DFT results

At the r2SCAN level, a (101) slab of Pt<sub>3</sub>CuZn<sub>4</sub> (I4/mmm) shows a work function Φ of 4.53 eV.
At the r2SCAN level, Mg<sub>2</sub>BN<sub>2</sub>Br (C2/c) shows a cell volume per atom of 15.4 Å³/atom.
According to r2SCAN, the (110) surface of Sc4V23Ge24Sb (C2) has a surface energy σ of 1.52 J m-2.
According to HSE06 with spin-orbit coupling, In4GeSb2Te (I-42m) has a Δk<sub>W</sub> of the Weyl points nearest E<sub>F</sub> (HSE06) of 0.00 Å⁻¹ and a log₁₀ of the HSE06 free-electron density n (cm⁻³) at 300 K of 16.3.
According to an optimally tuned hybrid with spin-orbit coupling, Mg<sub>3</sub>Nb<sub>6</sub>O<sub>11</sub> (P-3m1) has a theoretical energy band gap of 1.15 eV.
At the r2SCAN+U level, a (121) slab of orthorhombic perovskite TmFeO<sub>3</sub> shows an adsorption energy of atomic hydrogen on a surface anion of -1.35 eV.
At the r2SCAN level, Lu<sub>3</sub>Ga<sub>5</sub>O<sub>12</sub> garnet shows a cell volume per atom of 11.3 Å³/atom.
According to r2SCAN, V<sub>2</sub>O<sub>3</sub>(SeO<sub>4</sub>)<sub>2</sub> (P2<sub>1</sub>/c) has a theoretical energy band gap of 2.67 eV.
At the r2SCAN level, NiGe<sub>2</sub> (Cmce) shows a formation energy per atom of -0.09 eV/atom.
According to a hydrogen-like model (on r2SCAN+rVV10's band mass), a Na atom occupying a Cd lattice site (Na<sub>Cd</sub>) in CdZn<sub>2</sub>Se<sub>3</sub> (Cc) (remark: a hydrogen-like estimate) has an acceptor ionization energy ΔE<sub>A</sub> from the valence band edge of 0.08 eV and a deepest defect level measured from the nearest band edge of 0.08 eV.
Experimentally, KAuI4 (P21/c) has a volume of 38.89 Å³/atom (diffraction). According to r2SCAN+rVV10, KAuI<sub>4</sub> (P2<sub>1</sub>/c) has a cell volume per atom of 38.5 Å³/atom.
At the r2SCAN level, the (100) surface of Pd17Se15 (Pm-3m) (remark: on the Pd3Se2 side of (100), O next to Pd, H to Se) shows a dissociation barrier of adsorbed H<sub>2</sub>O (r2SCAN) of 1.43 eV, a r²SCAN barrier height E<sub>b</sub> for dissociative chemisorption of gaseous H<sub>2</sub>O of 0.58 eV, an energy of dissociatively adsorbed H<sub>2</sub>O with adjacent fragments, using the r²SCAN functional of 0.53 eV and a DFT-r2SCAN transition-state energy for bond cleavage in H<sub>2</sub>O of 0.584 eV.
According to RPBE, Pr<sub>2</sub>Sn<sub>3</sub>Bi (Amm2) has a DFT (RPBE) adsorption energy for O* of -1.06 eV, a *CO adsorption energy ΔE from RPBE of -0.59 eV and a ΔE_O* − ΔE_CO* from RPBE of -0.47 eV.
At the HSE06+D3 level, Ag<sub>2</sub>CdGeTe<sub>2</sub>Se<sub>2</sub> (C2) shows a theoretical minimum direct band gap of 0.87 eV, a theoretical band gap with SOC of 0.71 eV, a mass per unit volume of 6.08 g/cm^3 and an energy above the convex hull of competing phases of 51 meV atom⁻¹.
According to r2SCAN, Li2Tl2SnTe4 (Fmm2) has an ε<sub>∞</sub> (r2SCAN) of 9.73.
At the the study of doping limits (r2SCAN, against HSE06's band edges) level, ZnAlAsSe (R3m) shows a p-type Fermi level limit above E<sub>v</sub> of 0.37 eV, an n-type doping limit below the CBM of 0.44 eV and a higher of the two doping limits, each measured into the gap from its band edge of 0.44 eV.
Measurements on MnBr2 (P-3m1) find a density of 4.385 g/cm³ (298 K, specific gravity 25/4 C) and a cohesive energy of 209.4 kcal/mol (experimental atomization energy per formula unit). According to r2SCAN+rVV10, MnBr<sub>2</sub> (P-3m1) has a mass per unit volume of 4.48 g/cm^3 and an atomisation energy per atom of 3.35 eV/atom.
According to r2SCAN, Nd2InTe (Fm-3m) has a cell volume per atom of 29.6 Å³/atom.
When Li2ZnSnS4 (Pc) is measured, the band gap is 2.87 eV (powder, diffuse reflectance). According to r2SCAN, Li<sub>2</sub>ZnSnS<sub>4</sub> (Pc) has a theoretical energy band gap of 2.73 eV.
As measured, ZnSc2S4 (Fd-3m) has an optical gap of 2.1 eV (at 300 K, by optical measurement). At the r2SCANh level, ZnSc2S4 (Fd-3m) shows a theoretical energy band gap of 1.56 eV.
At the r2SCAN level, Y<sub>4</sub>AlN<sub>3</sub> (P6<sub>3</sub>/mmc) shows a theoretical energy band gap of 0.00 eV.
At the r2SCAN+rVV10 level, CsScS<sub>2</sub> (R-3m) shows a theoretical energy band gap of 1.93 eV.
At the r2SCAN level, the (10-12) surface of Hf3NbMn8 (P3m1) shows a surface energy σ of 2.36 J m-2.
At the HSE06 with spin-orbit coupling where it matters, averaged at 300 K, over all directions level, CuAu-I InAlAs<sub>2</sub> shows a HSE06 mean hole effective mass m<sub>h</sub>* of 0.38 m_e.
According to r2SCAN, the (010) surface of Pd7SnSb2 (P21/m) has a surface energy σ of 0.82 J m-2.
According to r2SCAN, Zr<sub>15</sub>MoO<sub>32</sub> (P1) has a bulk modulus of 198 GPa.
According to r2SCAN, Nb<sub>6</sub>PdPt (Pm-3) has a formation energy per atom of -0.31 eV/atom.
According to r2SCAN, Rh6AgIn5 (Cmmm) has a bulk modulus of 170 GPa.
At the r2SCAN level, Cs<sub>2</sub>SiS<sub>3</sub> (C2/m) shows a self-trapped hole level depth of 1.46 eV and a self-trapped hole (STH) binding energy of 0.52 eV.
In the lab, AlB2 (P6/mmm) shows a formation enthalpy of -66.94 kJ/mol (298 K). At the r2SCAN+rVV10 level, AlB<sub>2</sub> (P6/mmm) shows a formation energy per atom of -0.05 eV/atom.
At the r2SCAN+U level, BiCoO3 (Pnma) shows a theoretical minimum direct band gap of 1.13 eV.
At the r2SCAN+U level, CuCrF<sub>6</sub> (R-3) shows a maximum local magnetic moment of 2.18 μ_B, a saturation magnetization of 0.13 T and a min(E<sub>non</sub>-FM) − E<sub>FM</sub> of -181 meV per magnetic atom.